DFT results

crystal	symmetry	case	method	remark	result	experiment
scheelite-type BaMoO4	I41/a	-	r²SCAN	-	lattice constant a 5.619 Å; lattice constant c 12.73 Å; density 4.913 g/cm³; mean distance to the nearest neighbour 1.937 Å	a = 5.56 Å (powder XRD), density 5.01 g/cm³ (tetragonal, 298 K)
NiIr2Zr	P4/mmm, #123	-	GGA-PBEsol	-	elastic Debye temperature 400.9 K	-
IF3	Cmc21, #36	P = 4 GPa	PET-MAD-S 1.6+D3(BJ) (machine-learned potential)	doubtful: this method may have relaxed the cell to another structure than the given one	volume 15.0 Å³ per atom	-
SnGa2ZnN4	I-4, #82	-	GGA-PBEsol	-	bulk modulus 168 GPa	-
Ni2PdSn	P63/mmc	-	HSE	-	density of states within about 0.2 eV of the Fermi level 0.399 states/eV per atom	-
Hf4BN	Cmmm, #65	-	HSE	-	density of states within about 0.2 eV of the Fermi level 0.425 states/eV per atom	-
Al3Rh2Nb	P4/mmm, #123	(001) in-plane biaxial strain of -2%	HSE	-	energy relative to the unstrained cell 10.46 meV/atom; mean in-plane stress, positive in tension -6.092 GPa	-
K2BaSrI6	R3	-	GGA-PBEsol	-	bulk modulus 13 GPa	-
GeSi3	P-6m2	-	r²SCAN	-	bulk modulus 91 GPa	-
ZnCu2GeTe3S	Cm, #8	under uniaxial strain of +2.4% in the [010] direction	HSE	-	calculated band gap 0.51 eV	-
Pd3Mg2Sb	P-3m1, #164	-	PBEsol+SOC	-	density of states within about 0.2 eV of the Fermi level 0.375 states/eV per atom	-
PtGe2	Pnnm, #58	-	optPBE-vdW	-	calculated band gap 0.00 eV	band gap 0 eV (metallic, no gap)
HfTa2Si3C6	P3m1, #156	-	optB86b-vdW	-	density of states within about 0.4 eV of the Fermi level 0.311 states/eV per atom	-
Fe2As2O7	C2/m, #12	at the lattice parameters of Fe2P2O7	HSEsol	-	net magnetic moment 0.73 μB per atom	-
Cu2LiTlBr4	I222, #23	-	DFT-LDA	doubtful: it includes the strain energy of another functional's geometry	formation energy -0.82 eV per atom	-
ZrPdSn	P63/mmc	-	r2SCAN+rVV10	-	volume 19.1 Å³ per atom	ZrPdSn (F-43m): volume 21.05 Å³/atom (diffraction)